Computed values

| Crystal | Symmetry | Case | Functional | Remark | Result | measured |
|---|---|---|---|---|---|---|
| tetragonal intermetallic InBi | P4/mmm | at 4 GPa | BLYP | - | density of states within about 0.2 eV of the Fermi level 0.557 states/eV per atom | - |
| tetragonal cobalt aluminum germanide (Co5Al4Ge) | P4/mmm | - | LDA+SOC | - | density of states within about 0.2 eV of the Fermi level 0.609 states/eV per atom; largest spin moment on one atom 0.434 μB; largest orbital moment on one atom, in size 0.020 μB | - |
| Ga5Sb2AsTe3 | Pmm2 | - | r2SCAN+SOC | doubtful: the gap is so narrow that the bands may be crossed or inverted | theoretical smallest direct gap 0.183 eV | - |
| monoclinic lead zinc selenide (Pb5ZnSe6) | C2/m | +3% axial strain along [001] at fixed cross-section | DFT-PBEsol | - | energy relative to the unstrained cell 5.275 meV/atom; uniaxial stress, positive in tension 2.119 GPa | - |
| cubic intermetallic VCu7 | Fm-3m | - | MVS | - | density of states within about 0.2 eV of the Fermi level 0.536 states/eV per atom; spin polarisation near the Fermi level 16.62 %; largest spin moment on one atom 2.279 μB | - |
| tetragonal intermetallic Pt4Ag3Sn | I4/mmm | - | DFT-PBEsol | - | density of states within about 0.2 eV of the Fermi level 0.344 states/eV per atom; shear modulus (Hill average) 53.84 GPa; Young's modulus (Hill average) 147.5 GPa; elastic constant C11 240.1 GPa; elastic constant C12 153.1 GPa; elastic constant C13 172.1 GPa | - |
| rhombohedral calcium osmium bismuth oxide (Ca2OsBiO6) | R-3 | - | DFT-PBEsol | doubtful: the cell isn't fully relaxed | largest spin moment on one atom 1.877 μB | - |
| rhombohedral TaSeS | R3m | R3m atomic arrangement with 15% mixed pairs | r2SCAN+D3(BJ) | - | volume 20.7 Å³/atom | - |
| rhombohedral intermetallic HfZn3Ga3 | R-3m | - | DFT-PBEsol | - | elastic constant C33 155.0 GPa; elastic constant C44 36.49 GPa; Poisson's ratio (Hill average) 0.259; longitudinal speed of sound in a polycrystal 4.435 km/s; transverse speed of sound in a polycrystal 2.528 km/s; elastic Debye temperature 322.7 K | - |
| cubic barium strontium manganese oxide (Ba2SrMnO6) | Fm-3m | - | hybrid DFT (HSE06) | - | largest spin moment on one atom 2.960 μB | - |
| tetragonal zirconium tungsten carbide (Zr4WC4) | I4/m | - | vdW-DF-C09 | - | volume 13.4 Å³/atom | - |
| trigonal lanthanum scandium oxide (LaScO3) | P3m1 | - | DFT (LDA) | doubtful: it includes the strain energy of another functional's geometry | formation energy -3.66 eV/atom | - |
| monoclinic C10H8N6 | P21 | at 1.5 GPa | r2SCAN+D3(BJ) | - | volume 9.3 Å³/atom | C10H8N6 (P21) at ambient pressure: volume 10.59 Å³/atom (172 K, diffraction) |
| cubic zinc titanium fluoride (ZnTiF6) | Fm-3m | - | GW (G0W0 from r2SCAN) | doubtful: the step to a band edge, which was taken from another method's bands, may not hold here | theoretical band gap 8.64 eV | - |
| CeN | Fm-3m | -0.5% biaxial strain in the (111) plane | DFT-PBEsol | - | theoretical band gap 0.00 eV | unstrained CeN (Fm-3m): band gap 0 eV (a metal, no gap) |
| tetragonal Cs2AgSiBr5Cl | I4mm | - | DFT-PBEsol | - | volume 29.4 Å³/atom | - |
| orthorhombic UBC | Cmcm | (001) biaxial strain, ε = +0.8% | hybrid DFT (HSE06) | - | density of states within about 0.2 eV of the Fermi level 0.568 states/eV per atom; energy relative to the unstrained cell 2.414 meV/atom; mean in-plane stress, positive in tension 4.292 GPa | - |
| rhombohedral indium aluminum antimonide (In6AlSb7) | R3m | +1% uniaxial strain parallel to [0001] | PET-OMAD-S (machine-learned potential) | - | volume 34.0 Å³/atom | - |
| tetragonal lithium barium chromium oxide (Li2BaCrO4) | I-42m | ↑↑↓↓ | DFT-PBEsol | - | mean distance to the nearest neighbour 1.955 Å | - |
| trigonal Mo4TiSSe9 | P3m1 | - | rVV10 | - | density 6.157 g/cm³; mean distance to the nearest neighbour 2.566 Å; lattice constant a 3.389 Å; lattice constant c 31.84 Å; mean distance from the Mo site to its 6 nearest neighbours 2.592 Å | - |
| trigonal B4NP2As | P3m1 | - | vdW-DF-cx | - | theoretical band gap 0.16 eV | - |
| Zr2Sn | Pnma | - | DFT (LDA) | - | theoretical band gap 0.00 eV | - |
| rhombohedral zinc rhodium chloride (ZnRhCl6) | R-3 | - | AM05 | doubtful: it includes the strain energy of another functional's geometry | formation energy -0.61 eV/atom | - |
| Sr2Pd4As3Pb | P-4m2 | -2.25% biaxial strain in the (110) plane, other dimensions held | rSCAN | - | density of states within about 0.2 eV of the Fermi level 0.513 states/eV per atom | - |